Simulation summary

compound & symmetry & case & functional & theoretical direct gap E_g,dir [eV] & experiment \\
\hline
ScNa₂CsP₂O₈ & P-3m1, #164 & - & HSE06 hybrid DFT & 6.311 & - \\
AlKRbF₅ & Pmmm, #47 & +1.5% shear strain between [010] and [100] & DD-RSH-CAM+SOC & 13.51 & - \\
CdI2-type HfSe₂ & - & +0.5% uniaxial strain along [0001] & TPSSh & 2.075 & unstrained HfSe2 (1T, P-3m1): smallest direct gap = 2.02 eV (reflectivity) \\
ordered Mg₀.₅Zn₀.₅In₂O₄ & F-43m, #216 & -0.75% uniaxial strain along [111] & r2SCANh+SOC & 3.081 & - \\
HgCN₂ & P2₁/c, #14 & +1.2% uniaxial strain along [001] & optB88-vdW & 2.183 & - \\
CsK2ScP2O8 & P-3m1 & +2.4% uniaxial strain along [11-20], other dimensions held & DFT-LDA & 3.960 & - \\
ordered Mg₀.₂Cd₀.₈O & I-4, #82 & -1.5% uniaxial strain along [001] & PBEsol+D3(BJ) & 0.245 & - \\
Sc₄SnTe₇ & P-3m1, #164 & - & vdW-DF2 & 0.909 & - \\